Computed values

[HSE] Ga2NTi3 (P4_132), (001) surface, d_slab = 8.5 Å: electronic density of states near the Fermi level (within about 0.2 eV) = 0.382 states/eV per atom
[r²SCAN] AlMn2Mo, (110) surface slab, roughly 8 Å in thickness, outermost Al sites occupied by In (remark: doubtful): electronic density of states near the Fermi level (within about 0.2 eV) = 0.936 states/eV per atom, spin polarization near the Fermi level = 20.92 %, maximum spin magnetic moment on a single atom = 2.835 μ_B
[HSE] TeZr3, (110) surface slab, roughly 10 Å in thickness, outermost Te sites occupied by Se: electronic density of states near the Fermi level (within about 0.2 eV) = 0.701 states/eV per atom
[GGA-PBEsol] DyAl3 (Pm-3m), (111) surface, 4.9 Å film: electronic density of states near the Fermi level (within about 0.2 eV) = 2.303 states/eV per atom, spin polarization near the Fermi level = -67.22 %, maximum spin magnetic moment on a single atom = 4.646 μ_B
[HSE] CoCuPt2 (P4/mmm), (110) surface, d_slab = 7.6 Å (remark: doubtful: the cells may be in different spin or electronic states, so their differences needn't come from the stated change): electronic density of states near the Fermi level (within about 0.2 eV) = 0.317 states/eV per atom, spin polarization near the Fermi level = -18.48 %, maximum spin magnetic moment on a single atom = 2.538 μ_B
[r²SCAN] Ba2SrZn (P4mm), (110) surface, d_slab = 8.5 Å: electronic density of states near the Fermi level (within about 0.2 eV) = 1.255 states/eV per atom
[HSE] AsFe3 (Pm-3m): electronic density of states near the Fermi level (within about 0.2 eV) = 0.212 states/eV per atom, spin polarization near the Fermi level = 8.09 %, maximum spin magnetic moment on a single atom = 3.002 μ_B
[HSE] LiNi2Si (Fm-3m), (110) surface, d_slab = 3.9 Å: electronic density of states near the Fermi level (within about 0.2 eV) = 0.244 states/eV per atom
[r2SCAN+rVV10] CuNi2 (I4_1/amd), (101) surface, d_slab = 10.3 Å: electronic density of states near the Fermi level (within about 0.2 eV) = 0.858 states/eV per atom, spin polarization near the Fermi level = -70.38 %, maximum spin magnetic moment on a single atom = 0.876 μ_B
[rVV10] Bi2In3Sr2 (C2/m): electronic density of states near the Fermi level (within about 0.2 eV) = 0.490 states/eV per atom
[r2SCAN+rVV10] Ni2TaTe2 (Pnma), 2D sheet, 2 monolayers: electronic density of states near the Fermi level (within about 0.2 eV) = 0.475 states/eV per atom
[DFT-LDA] Ag2BaY (P4/mmm): electronic density of states near the Fermi level (within about 0.2 eV) = 0.887 states/eV per atom, average band velocity magnitude at EF = 4.024 10⁵ m/s
[vdW-DF2] InScZr (P6_3/mmc), (10-10) surface, d_slab = 17.3 Å (remark: doubtful: the cells may differ in a second way, such as a distortion that only some of them made, so their differences needn't come from the stated change): electronic density of states near the Fermi level (within about 0.2 eV) = 1.194 states/eV per atom
[r2SCAN+SOC] HfZr2Ti2N5 (Immm), (010) surface, 8.9 Å film: electronic density of states near the Fermi level (within about 0.2 eV) = 0.486 states/eV per atom
[r²SCAN] Cu3HfZr (Cmcm), (001) surface, d_slab = 8.4 Å: electronic density of states near the Fermi level (within about 0.2 eV) = 0.861 states/eV per atom
[DFT-LDA] CoPt3, (111) surface slab, roughly 11 Å in thickness, outermost Co sites occupied by Fe: electronic density of states near the Fermi level (within about 0.2 eV) = 1.445 states/eV per atom, spin polarization near the Fermi level = -38.84 %, maximum spin magnetic moment on a single atom = 3.229 μ_B
[GGA-PBEsol] Pt5Rh6Ta (Cmmm), (010) surface, d_slab = 11.6 Å: electronic density of states near the Fermi level (within about 0.2 eV) = 1.265 states/eV per atom
[GGA-PBEsol] Au3NiPd2Sn6 (C2/m), (110) surface, d_slab = 12.1 Å: electronic density of states near the Fermi level (within about 0.2 eV) = 0.522 states/eV per atom
[HSE03] PPt6Y2 (R-3m), (0001) surface, d_slab = 5.7 Å (remark: doubtful): electronic density of states near the Fermi level (within about 0.2 eV) = 0.284 states/eV per atom
[DFT-LDA] Ni2Sn3 (R-3c): electronic density of states near the Fermi level (within about 0.2 eV) = 0.479 states/eV per atom
[HSE] UPtAl (P-62m): electronic density of states near the Fermi level (within about 0.2 eV) = 0.440 states/eV per atom, spin polarization near the Fermi level = 14.36 %, maximum spin magnetic moment on a single atom = 2.057 μ_B; vs expt.: ordered moment = 1.18 μB (for U, 2 K, polarised neutron diffraction in 9.6 T)
[GGA-PBEsol] In4SnTe5 (I4/mmm), (110) surface, 12.4 Å film: electronic density of states near the Fermi level (within about 0.2 eV) = 0.439 states/eV per atom
[HSE] MoRh2 (Pnma), (100) surface, d_slab = 9.4 Å: electronic density of states near the Fermi level (within about 0.2 eV) = 0.651 states/eV per atom
[HSE] Co2Fe2Mn3 (R-3m), (11-20) surface, d_slab = 3.6 Å: electronic density of states near the Fermi level (within about 0.2 eV) = 0.217 states/eV per atom, spin polarization near the Fermi level = -12.53 %, maximum spin magnetic moment on a single atom = 4.053 μ_B
[optB88-vdW] AsBaSbZn2 (P4/nmm), (100) surface, d_slab = 7.3 Å: electronic density of states near the Fermi level (within about 0.2 eV) = 0.397 states/eV per atom
[LDA (VWN)] Si2Te3 (P-31m), 2D sheet, 3 monolayers: electronic density of states near the Fermi level (within about 0.2 eV) = 0.351 states/eV per atom
[r²SCAN] MgSc4Al5 (P4/mmm), (101) surface, 12.5 Å film: electronic density of states near the Fermi level (within about 0.2 eV) = 0.665 states/eV per atom
[GGA-PBEsol] BaCa (P4/nmm), (100) surface, d_slab = 11.7 Å: electronic density of states near the Fermi level (within about 0.2 eV) = 1.469 states/eV per atom
[HSE] AuBi2Sb (R-3m), (10-10) surface, d_slab = 7.4 Å: electronic density of states near the Fermi level (within about 0.2 eV) = 0.224 states/eV per atom
[WC] Al2BaPt2 (I4/mmm), (100) surface, d_slab = 8.5 Å (remark: doubtful): electronic density of states near the Fermi level (within about 0.2 eV) = 0.490 states/eV per atom
[BEEF-vdW] KO6Ru2Sc (Imm2): electronic density of states near the Fermi level (within about 0.2 eV) = 0.482 states/eV per atom, spin polarization near the Fermi level = -28.69 %, maximum spin magnetic moment on a single atom = 1.337 μ_B
[HSE] Cu5In (Cmmm), (100) surface, 3.8 Å film (remark: doubtful): electronic density of states near the Fermi level (within about 0.2 eV) = 0.256 states/eV per atom